According to BLYP, MgCN2 [R-3m] has a mean electron mass of 0.92 m_e.
At the Stillinger-Weber (force field) level, ordered Hg$_{0.5}$Zn$_{0.5}$Se$_{0.5}$Te$_{0.5}$ [R3m, no. 160] shows a shear modulus (Hill average) of 19.13 GPa, a Young's modulus (Hill average) of 51.47 GPa, an elastic constant C11 of 77.24 GPa, an elastic constant C12 of 41.55 GPa, an elastic constant C13 of 42.50 GPa and an elastic constant C33 of 94.39 GPa.
At the PET-OMAD-S (machine-learned potential) level, ordered W$_{0.25}$Mo$_{0.75}$ [P4/mmm, no. 123] shows a volume of 15.4 Å³/atom.
As measured, CaO (Fm-3m) has a C44 of 80.03 GPa (lime, single crystal, 298 K), a Poisson's ratio of 0.23, a longitudinal speed of sound of 7.933 km/s (rock salt, 273 K, Hill average of single-crystal constants, ultrasonic pulse), a transverse speed of sound of 4.93 km/s (rock salt, polycrystal) and a Debye temperature of 671 K (300 K, from elastic constants). According to LDA, rock-salt CaO [Fm-3m] has an elastic constant C44 of 81.26 GPa, a Poisson's ratio (Hill average) of 0.223, a longitudinal speed of sound in a polycrystal of 8.337 km/s, a transverse speed of sound in a polycrystal of 4.981 km/s and an elastic Debye temperature of 697.0 K.
According to r2SCAN, NbWCo6 [P-6m2] has a density of states within about 0.2 eV of the Fermi level of 0.891 states/eV per atom, a shear modulus (Hill average) of 144.9 GPa, a Young's modulus (Hill average) of 371.8 GPa, an elastic constant C11 of 487.4 GPa, an elastic constant C12 of 194.8 GPa and an elastic constant C13 of 166.9 GPa.
Experimentally, unstrained AlP (zincblende, F-43m) has an electron mobility of 80 cm²/(V s) (300 K, high purity). According to PBEsol on HSE06 bands with spin–orbit coupling, B3 aluminum phosphide (under +2.4% shear between [110] and [001]) has an electron mobility at 300 K (mean over directions) of 498.7 cm²/(V s) and a hole mobility at 300 K (mean over directions) of 189.7 cm²/(V s).
In experiments on unstrained SiC (3C, zincblende, F-43m), the band gap is 2.4 eV (298 K). According to HSE06@PBE, 3C-silicon carbide (+2% isotropic strain within the (110) plane) has a calculated band gap of 2.10 eV.
Experimentally, unstrained GaAs (cubic, F-43m) has a band gap of 1.42 eV (direct). At the HSE06@PBE level, zincblende gallium arsenide [F-43m, no. 216] (uniaxial ε_[110] = +2.4%, ε$_{⊥}$ = 0) shows a calculated band gap of 0.95 eV.
According to PBEsol, delafossite CuLaO$_{2}$ has a lowest optical phonon at the zone centre (negative if imaginary) of 113.5 cm⁻¹, a mean lattice thermal conductivity at 300 K of 13.54 W/(m K), a lattice thermal conductivity across the c axis at 300 K of 12.12 W/(m K) and a mean lattice thermal conductivity at 300 K with a single isotope of each element of 13.60 W/(m K).
In experiments on unstrained Rb2S (Fm-3m), the volume is 37.31 Å³/atom (diffraction). According to PET-OMat-S (machine-learned potential), antifluorite Rb2S [Fm-3m] (+1.2% biaxial strain in the (110) plane) has a volume of 40.6 Å³/atom.
At the PBEsol level, Sc$_{2}$InN$_{3}$ [P-3m1, no. 164] shows a lattice constant a of 3.219 Å, a lattice constant c of 7.771 Å, a density of 5.877 g/cm³ and a mean distance to the nearest neighbour of 2.246 Å.
According to PBE, ScAuGe [P6$_{3}$mc, no. 186] (-4.5% isotropic strain within the (0001) plane) (remark: doubtful) has a density of states within about 0.2 eV of the Fermi level of 0.217 states/eV per atom.
In the lab, Mo3Ge (Pm-3n) shows a formation enthalpy of -21 kJ/mol. According to MACE-MPA-0 (machine-learned potential), A15 Mo$_{3}$Ge has an energy of formation of -0.16 eV/atom.
As measured, Nb (Im-3m) has a bulk modulus of 170 GPa (bcc). At the PBE level, niobium (Nb) [Im-3m, no. 229] shows a bulk modulus of 170 GPa.
At the r2SCAN level, L12 PtCu$_{3}$ shows a volume of 12.5 Å³/atom.
At the PBEsol level, YGaN$_{2}$ [P-4m2, no. 115] (+1.5% isotropic strain within the (110) plane) shows a mean electron mass of 0.22 m_e.